Task: estimate the MACE-MPA-0+D3(BJ) (machine-learned potential) result for tetragonal AgBGeSe4 (space group I-4).
Answer: V/N 23 Å3/atom

Task: estimate the SevenNet-0 (machine-learned potential) result for RuCo3Ni3 (space group R3m).
Answer: V/N 11 Å3/atom

When BaFCl (P4/nmm) is measured, the volume is 23.56 Å³/atom (diffraction).
Task: estimate the PBEsol+D3 result for matlockite-type BaFCl (space group P4/nmm).
Answer: V/N 22 Å3/atom

Task: estimate the EAM (force field) result for rhombohedral Cu6Al (space group R-3).
Answer: V/N 13 Å3/atom

When unstrained Mo3Si (Pm-3n) is measured, the volume is 14.61 Å³/atom (diffraction).
Task: estimate the PET-OMAD-S (machine-learned potential) result for Cr3Si-type Mo3Si (-3% biaxial strain in the (001) plane).
Answer: V/N 14 Å3/atom

In the lab, C34H24S2 (C2/c) shows a volume of 10.10 Å³/atom (93 K, diffraction).
Task: estimate the SCAN+rVV10 result for monoclinic C34H24S2 (space group C2/c).
Answer: V/N 10 Å3/atom

Q: What does GFN1-xTB (tight binding) give for orthorhombic InGa2Al2P5 (space group C222)?
A: The V/N is 23 Å3/atom.

Q: What does DFT-r2SCAN give for ZnCuSn2O6 (space group R3)?
A: The V/N is 11 Å3/atom.

Q: What does DFT-HSE06 give for LiHgPS4 (space group I-4)?
A: The V/N is 24 Å3/atom.

Q: What does CHGNet 0.3.0 (machine-learned potential) give for hexagonal Au2InGa2 (space group P6_3/mmc) (+2% uniaxial strain along [0001])?
A: The V/N is 21 Å3/atom.

Q: What does DFT-r2SCAN give for trigonal Pb2ZnO3 (space group P-3m1)?
A: The V/N is 15 Å3/atom.

Q: What does DFT-r2SCAN give for cubic Rb3TaSe4 (space group I-43m)?
A: The V/N is 36 Å3/atom.

Task: estimate the SevenNet-0+D3(BJ) (machine-learned potential) result for CaGa2AsPO7 (space group R3).
Answer: V/N 15 Å3/atom

Task: estimate the DFT-PBEsol result for rhombohedral Mg2ScWO6 (space group R3) (R3 order with 100% unlike pairs).
Answer: V/N 11 Å3/atom

Q: What does DFT-r2SCAN give for trigonal MnNiSe2O8 (space group P-3m1) (remark: not the ground state)?
A: The V/N is 13 Å3/atom.

Task: estimate the DFT-PBEsol result for orthorhombic Ir8FeCo (space group Cmmm).
Answer: V/N 13 Å3/atom

Task: estimate the DFT-r2SCAN result for CsPbSiO3F (space group P-6m2).
Answer: V/N 20 Å3/atom

Q: What does DFT-PBEsol give for tetragonal Au3Ni4Si (space group P4/mmm) (at 9 GPa)?
A: The V/N is 12 Å3/atom.

Q: What does DFT-r2SCAN give for tetragonal Pb3Ge2Sn (space group I-4m2)?
A: The V/N is 34 Å3/atom.

Task: estimate the r²SCAN+D3(BJ)-ATM result for monoclinic Pt3Si (-3% biaxial strain in the (100) plane).
Answer: V/N 15 Å3/atom

Task: estimate the DFT-r2SCAN result for tetragonal TiCr2Pd9 (space group P4/mmm).
Answer: V/N 15 Å3/atom

Task: estimate the DFT-r2SCAN result for rhombohedral NiB4 (space group R-3m) (+0.8% biaxial strain in the (0001) plane).
Answer: V/N 7 Å3/atom

Task: estimate the PET-OMat-S (machine-learned potential) result for orthorhombic YFeSi (space group Pnma).
Answer: V/N 17 Å3/atom

Q: What does DFT-HSE06 give for orthorhombic Ba2SrCdTe4 (space group Cmmm)?
A: The V/N is 39 Å3/atom.

In experiments on C6H16O14 (P-1) at ambient pressure, the volume is 7.50 Å³/atom (295 K, diffraction).
Q: What does MACE-MPA-0+D3(BJ) (machine-learned potential) give for C6H16O14 (space group P-1) (at 2 GPa)?
A: The V/N is 7 Å3/atom.

Task: estimate the DFT-PBEsol result for hexagonal TiNi6Ge6 (space group P6/mmm).
Answer: V/N 13 Å3/atom

Task: estimate the rev-vdW-DF2 result for trigonal In2TeSe (space group P3m1).
Answer: V/N 33 Å3/atom

Q: What does PET-MAD-S 1.6+D3(BJ) (machine-learned potential) give for pyrochlore Bi2Sn2O7 (space group Fd-3m) (-2% uniaxial strain along [110])?
A: The V/N is 13 Å3/atom.

Task: estimate the DFT-r2SCAN result for SrSc2O4 (space group Ama2).
Answer: V/N 17 Å3/atom

In experiments on C2H12N12O4 (C2/c) at ambient pressure, the volume is 9.21 Å³/atom (173 K, diffraction).
Task: estimate the r²SCAN+D3(BJ) result for monoclinic C2H12N12O4 (space group C2/c) (at 2 GPa).
Answer: V/N 8 Å3/atom

Task: estimate the DFT-HSE06 result for monoclinic Ca3Lu3As2PS3 (space group Cm).
Answer: V/N 23 Å3/atom

Q: What does PET-OMat-S+D3(BJ) (machine-learned potential) give for monoclinic Mg2CdBr6 (space group C2/m)?
A: The V/N is 27 Å3/atom.